Calculated properties

At the r2SCAN meta-GGA level, intermetallic LaCoIr (Imma, No. 74) shows a lattice constant a of 5.210 Å, a lattice constant b of 5.470 Å, a lattice constant c of 7.339 Å, a density of 12.39 g/cm³, a mean distance to the nearest neighbour of 2.751 Å and a shortest distance from Ir to its first shell of neighbours of 2.633 Å. According to HSE06+D3, C$_{5}$H$_{8}$O$_{3}$S$_{2}$ (P2$_{1}$/c, No. 14) has a lattice constant a of 4.666 Å, a lattice constant b of 14.83 Å, a lattice constant c of 11.85 Å, a density of 1.494 g/cm³, a mean distance to the nearest neighbour of 1.189 Å and a β of the conventional cell of 102.3 °. Measurements on it find a = 4.739, b = 14.784 Å (single crystal, 150 K, single-crystal X-ray diffraction, on the paper's own axes). According to HSE06 hybrid DFT, rh-In$_{2}$O$_{3}$ has a lattice constant a of 5.500 Å, a lattice constant c of 14.59 Å, a density of 7.240 g/cm³, a mean distance to the nearest neighbour of 2.128 Å, a shortest distance from In to its first shell of neighbours of 2.128 Å and a longest distance from In to its first shell of neighbours of 2.257 Å. As measured, it has a = 5.49, c = 14.52 Å (corundum type) and a density of 7.311 g/cm³ (hexagonal). At the r2SCAN meta-GGA level, intermetallic Pd$_{2}$AuBi$_{4}$ (R$\bar{3}$m, No. 166) (at 1 GPa) shows a lattice constant a of 4.586 Å, a lattice constant c of 28.63 Å, a density of 11.90 g/cm³, a mean distance to the nearest neighbour of 2.843 Å, a shortest distance from Pd to its first shell of neighbours of 2.779 Å and a longest distance from Pd to its first shell of neighbours of 3.025 Å.